First-principles data

1. L12 InPt3: HISS lowest Γ-point phonon frequency excluding acoustic modes (imaginary reported as negative) 111.3 cm^-1
2. InAuNiSn (space group P3m1), -0.75% biaxial strain in the (11-20) plane: hybrid DFT (HSE06) calculated E_gap 0.0 eV
3. Sn3InLu2O6 (space group C2/m, no. 12): DFT-PBEsol lowest Γ-point phonon frequency excluding acoustic modes (imaginary reported as negative) 47.19 cm^-1
4. ZnK2SiS4 (space group I-4, no. 82): DFT (r2SCAN) ρ 2.550 g/cc, avg. NN distance rNN 2.422 Å, a-axis length 6.881 Å, c 8.251 Å, avg. NN distance at the K site (4 neighbors) 3.169 Å
5. RbAlS2 (space group Ama2): HSE06+BSE index of refraction at 589 nm (excitons included) 1.992
6. Sn8CuCo (space group C222, no. 21), lattice fixed to that of CuPtSn8: DFT (r2SCAN) lowest Γ-point phonon frequency excluding acoustic modes (imaginary reported as negative) 36.92 cm^-1
7. CuPS3 (space group P42/mnm, no. 136): r2SCAN+D4 static dielectric constant κ 9
8. Zn2CdBeSe4 (space group Cm, no. 8): DFT (r2SCAN) heat of formation -0.8 eV/atom
9. Pd (space group Cmcm, no. 63): EAM (force field) cell volume per atom 15 Å³/atom [lab value: Pd (Fm-3m): volume 14.71 Å³/atom (diffraction)]
10. Ca4N2ClI (space group R-3m, no. 166), under biaxial strain of +2.4% in the (11-20) plane: hybrid DFT (HSE06) a-axis length 3.786 Å, c 42.67 Å, ρ 3.356 g/cc, avg. NN distance rNN 2.643 Å, shortest Cl–neighbor distance in the first coordination shell 3.029 Å, longest Cl bond length in the first coordination shell 3.060 Å
11. PtSeS (space group P2/m, no. 10): PET-OMAD-S (machine-learned potential) (remark: doubtful: it includes the strain energy of another functional's geometry) heat of formation -0.4 eV/atom
12. PtCu3 (space group Pmm2, no. 25): DFT (r2SCAN) density of electronic states g(E) within roughly 0.2 eV on either side of the Fermi level 0.304 states/eV per atom, Fermi velocity averaged over the Fermi surface 6.917 10⁵ m/s, isotropically averaged Drude plasma energy 6.130 eV, (ρλ)_avg over directions 10.56 10⁻¹⁶ Ω m²
13. PdNb3 (space group Pm-3n, no. 223): hybrid DFT (HSE06) cell volume per atom 17 Å³/atom
14. WZn2MgAs4 (space group I-42m, no. 121): DFT-PBEsol cell volume per atom 23 Å³/atom
15. ordered PbSe0.25Te0.75 (space group P4/mmm, no. 123): hybrid DFT (HSE06) lowest Γ-point phonon frequency excluding acoustic modes (imaginary reported as negative) -52.91 cm^-1
16. PtNiCu2 (space group P4/mmm): DFT (r2SCAN) density of electronic states g(E) within roughly 0.2 eV on either side of the Fermi level 1.046 states/eV per atom, isotropically averaged Drude plasma energy 6.097 eV, free-carrier plasma energy in the ab plane 6.460 eV, c-axis Drude plasma frequency 5.297 eV, (ρλ)_avg over directions 7.167 10⁻¹⁶ Ω m², basal-plane ρλ 6.262 10⁻¹⁶ Ω m²
17. MgSrSeTe (space group R3m, no. 160): DFT-PBEsol harmonic mean of the directional hole effective masses 0.406 m_e, G_VRH 24.55 GPa, Hill-averaged Young's modulus 62.68 GPa, C11 74.85 GPa, C12 32.45 GPa
18. TiCuAl2 (space group P4/mmm), on the lattice of ScCuAl2: hybrid DFT (HSE06) calculated E_gap 0.0 eV
19. Cu2MgBa (space group R3m, no. 160): DFT-PBEsol C13 24.90 GPa, C33 35.72 GPa, C44 12.93 GPa, isotropically averaged Drude plasma energy 4.279 eV, free-carrier plasma energy in the ab plane 4.779 eV, c-axis Drude plasma frequency 3.044 eV
20. SrPtAs (space group P63/mmc): DFT-PBEsol density of electronic states g(E) within roughly 0.2 eV on either side of the Fermi level 0.651 states/eV per atom, isotropically averaged Drude plasma energy 4.710 eV, free-carrier plasma energy in the ab plane 5.661 eV, c-axis Drude plasma frequency 1.567 eV, (ρλ)_avg over directions 14.66 10⁻¹⁶ Ω m², basal-plane ρλ 10.48 10⁻¹⁶ Ω m²
21. In3Ir2Sc3 (space group P-62m, no. 189), lattice fixed to that of Ti3Ir2In3: DFT (r2SCAN) avg. NN distance rNN 2.756 Å, avg. NN distance at the Sc site (12 neighbors) 2.913 Å
22. GaCu2BTe4 (space group I-4, no. 82): PET-MAD-S 1.6 (machine-learned potential) heat of formation -0.1 eV/atom
23. ordered Mg0.5Zn0.5O (space group R3m, no. 160), +3.6% equibiaxial strain in (10-10), other strain components zero: DFT-PBEsol energy relative to the unstrained structure 24.84 meV per atom, avg. in-plane stress (+ = tension) 9.430 GPa
24. TiZrZn2O6 (space group R3, no. 146): hybrid DFT (HSE06) cell volume per atom 11 Å³/atom
25. HgNaKF6 (space group P312, no. 149): hybrid DFT (HSE06) cell volume per atom 18 Å³/atom
26. Zr4O2SbS (space group P-6m2, no. 187): DFT-PBEsol C44 87.82 GPa, Poisson's ratio from the Hill-averaged bulk and shear moduli 0.323, polycrystalline longitudinal elastic wave velocity vl 5.771 km s⁻¹, transverse wave speed cT in a polycrystalline solid 2.950 km s⁻¹, Debye temperature (elastic) 392.8 K
27. TaTi4C5 (space group I4/m): PET-OMAD-S (machine-learned potential) G_VRH 169.8 GPa, Hill-averaged Young's modulus 417.7 GPa, C11 523.9 GPa, C12 139.1 GPa, C13 108.5 GPa, C33 563.7 GPa
28. Pd2YLa (space group Amm2, no. 38): DFT (r2SCAN) electron-phonon coupling parameter 0.330, electron MFP at room temperature 6.758 nm
29. NbV2Si (space group Ama2): PET-OMat-S (machine-learned potential) (remark: without LO-TO splitting) top zone-centre optical mode 321 cm^-1
30. TaSiP (space group P4/nmm, no. 129): HSE03 calculated E_gap 0.0 eV
31. Nb7Ta2 (space group C2/m, no. 12): PET-OMat-S (machine-learned potential) heat of formation 0.0 eV/atom
32. ordered Sn0.375Ge0.625 (space group Cm, no. 8), under biaxial strain of +1% in the (001) plane: hybrid DFT (HSE06) calculated E_gap 0.0 eV